{"compound": "Nb3Br8", "system": "sheet", "method": "r2SCAN", "theoretical VBM–CBM gap [eV]": 0.00}
{"compound": "wurtzite aluminum antimonide", "expt.": "AlSb (F-43m): volume = 28.86 Å³/atom (diffraction)", "method": "SevenNet-l3i5 (machine-learned potential)", "V/N [Å^3/atom]": 30.3}
{"compound": "hafnium titanate", "space_group": "I-4m2", "system": "-2.4% biaxial strain in the (001) plane", "expt.": "HfTiO4 (orthorhombic, Pbcn): optical gap = 3.42 eV (film, annealed, indirect allowed transition, XPS Hf:Ti 0.38:0.62, optical absorption)", "method": "GW (G0W0 from PBE)", "theoretical VBM–CBM gap [eV]": 4.28}
{"compound": "V₆OsGe", "space_group": "Pm-3", "method": "AM05", "formation enthalpy [eV atom⁻¹]": -0.36}
{"compound": "Sr2PbTiO6", "space_group": "P4/mmm", "method": "PBEsol", "formation enthalpy [eV atom⁻¹]": -2.42}
{"compound": "post-perovskite calcium iridate", "system": "at 12 GPa", "method": "optB88-vdW", "remark": "doubtful", "DOS near EF (about ±0.2 eV) [states/eV per atom]": 0.647, "maximum local spin moment [Bohr magnetons]": 0.001}
{"compound": "indium(III) phosphide", "expt.": "bulk modulus = 71 GPa (cubic)", "method": "AM05", "K0 [GPa]": 65}
{"compound": "lithium bismuthate", "space_group": "C2/m", "method": "PBEsol", "formation enthalpy [eV atom⁻¹]": -1.26}